Formula	Symmetry	experimental value	Theory	Volume [Å³/atom]
InTaO4	Cmmm	InTaO4 (P2/c): volume = 11.98 Å³/atom (diffraction)	r²SCAN	12.4